[r²SCAN+rVV10] ordered RbSnSb0.5As0.5 (#156): electrons per atom (filled shells, Sb 5s) = 1.6, band centre from the valence band top (filled shells, Sb 5s) = -8.97 eV, electrons per atom (filled shells, Sb 5p) = 3.7, band centre from the valence band top (filled shells, Sb 5p) = -2.31 eV, electrons per atom (filled shells, As 4s) = 1.7, band centre from the valence band top (filled shells, As 4s) = -10.65 eV
[r²SCAN+U] wurtzite manganese(II) oxide: volume = 13 Å³ per atom [expt.: volume 13.26 Å³/atom (diffraction)]
[r²SCAN] TbDyO2CN2 (#156) (remark: 4f levels left out): energy above hull = 0.0 meV/atom, density = 6.68 g/cm³
[r²SCAN] Ni12VGe3 (#123): nearest neighbours (Ni–Ni) = 2.46 Å, nearest neighbours (V–Ni) = 2.46 Å, nearest neighbours (Ni–Ge) = 2.47 Å
[r²SCAN] GaPdSc (#62): reflectance (450 nm) = 44 %, reflectance (550 nm) = 47 %, reflectance (633 nm) = 52 %, reflectance (650 nm) = 54 %
[r²SCAN] IrRhMg4La2 (#38): plasma frequency = 3.12 eV, rms Fermi velocity = 3.61 ×10⁵ m/s, resistivity times mean free path = 20.1 ×10⁻¹⁶ Ω m², lowest plasma frequency = 2.14 eV, highest plasma frequency = 3.79 eV, resistivity times mean free path along best axis = 13.9 ×10⁻¹⁶ Ω m²
[r²SCAN] rubidium dichromate (Rb2Cr2O7) (#15): elastic constant (C11) = 40.7 GPa, elastic constant (C12) = 9.0 GPa, elastic constant (C13) = 12.5 GPa, elastic constant (C22) = 38.4 GPa, elastic constant (C23) = 8.0 GPa, elastic constant (C33) = 43.6 GPa
[r²SCAN] Pd6Sr2BP (#166): states at the Fermi level per eV per atom of its element (Sr 4d) = 0.26, states at the Fermi level per eV per atom of its element (Pd 4d) = 0.34, states at the Fermi level per eV per atom of its element (B 2p) = 0.47, states at the Fermi level per eV per atom of its element (P 3p) = 0.73
[r²SCAN+U] double perovskite MoFeCa2O6: mean Bader basin volume (Ca) = 11.3 Å³, mean Bader basin volume (Fe) = 9.0 Å³, mean Bader basin volume (Mo) = 8.3 Å³, mean Bader basin volume (O) = 12.8 Å³
[r²SCAN] Cu3Se2 (P-421m): unscreened plasma energy of free electrons = 2.19 eV, least unscreened plasma energy over polarisations = 2.13 eV, sunlight absorbed by an opaque piece = 66 %, daylight through a 10 nm film = 69 %, mean interband ε2 from 800 to 2500 nm = 15
[r²SCAN] Cs3HS2O8 (C2/m): gap slope with pressure = 210 meV/GPa, theoretical gap slope with log volume = -4.72 eV, theoretical least direct gap slope with log volume = -4.77 eV, hydrostatic bulk modulus = 22.4 GPa
[r²SCAN] Zn3CaBa2 (#65): states at the Fermi level per eV per atom of its element (Ba 5d) = 0.96, states at the Fermi level per eV per atom of its element (Ca 3d) = 0.60, states at the Fermi level per eV per atom of its element (Zn 3d) = 0.005